Simulation summary

Formula  Space group  System  Method  Remark  Result  experimental value
cubic B4SbP3  P-43m, #215  -  GFN1-xTB (tight binding)  -  calculated band-gap energy 1.57 eV  -
AgCd2GaO4  P2/m  -  PBEsol  -  formation enthalpy -1.01 eV per atom  -
monoclinic GeSi2N4  Pm, #6  -1.5% [100] uniaxial strain  PBEsol  -  calculated band-gap energy 3.65 eV  -
Hg4SSeTe2  P2/m  -  PBE  doubtful  density of states within about 0.2 eV of the Fermi energy 0.555 states/eV per atom  -
CrFeBr6  -  atomically thin sheet, +1.6% in-plane biaxial strain  revPBE  not the ground state  IP 6.32 eV  -
CV2  P-3m1  -  PBEsol  -  density of states within about 0.2 eV of the Fermi energy 0.538 states/eV per atom; average Fermi velocity 2.162 10⁵ m/s; VRH shear modulus G 91.82 GPa; modulus of elasticity (Hill average) 243.8 GPa; second-order elastic constant C11 467.0 GPa; second-order elastic constant C12 139.5 GPa  -
tetragonal PbTi2SnO6  P4/mmm, #123  under 1.5 GPa  PBE  -  directionally averaged hole effective mass (harmonic mean) 0.412 m_e  -
monoclinic HgAlInTe2Se2  C2, #5  -  PBE  -  me* 0.12 m_e  -
rhombohedral Sb2SeTe2  R3m, #160  -  LDA  without LO-TO splitting  top zone-centre optical mode 180 cm⁻¹  Sb2SeTe2 (rhombohedral tetradymite-type, R-3m): highest zone-centre phonon = 168 cm⁻¹ (300 K, polarised micro-Raman)
monoclinic Ga2AlN3  Cm, #8  -4.5% biaxial (100) strain at constant perpendicular cell length  PBE  -  average nearest-neighbour interatomic distance 1.872 Å; minimum first-shell distance around N 1.849 Å; maximum first-shell N–neighbour separation r_max 1.931 Å  -
rhombohedral HgZnS2  R3m, #160  -  GLLB-SC  -  calculated lowest direct bandgap 1.307 eV  -
hexagonal BN  P63/mmc, #194  relaxed from the NiAs structure type  rev-vdW-DF2  -  total-energy difference E − E_Fmm2 1763 meV per atom  -
In3Ga2P2As3  R3m  at 2 GPa  PET-MAD-S 1.6 (machine-learned potential)  -  atomic volume 24.3 Å^3/atom  -
2H beta-GaSe  -  biaxially strained by +1.6% in the (0001) plane  PBEsol+D3(BJ)  -  atomic volume 23.6 Å^3/atom  unstrained GaSe (P63/mmc): volume = 24.24 Å³/atom (diffraction)
orthorhombic MnFeCo2Ni4  Pmm2, #25  +1% biaxial (010) strain at constant perpendicular cell length  PBE  -  density of states within about 0.2 eV of the Fermi energy 0.897 states/eV per atom; spin polarization around the Fermi energy -37.99 %; maximum local spin moment 3.304 μB; total energy per atom referenced to zero strain 2.605 meV per atom; average in-plane stress (tensile positive) 3.795 GPa  -
trigonal CsRbCl2  P-3m1, #164  biaxially strained by +2% in the (0001) plane  LDA  -  total energy per atom referenced to zero strain 2.328 meV per atom; average in-plane stress (tensile positive) 0.530 GPa  -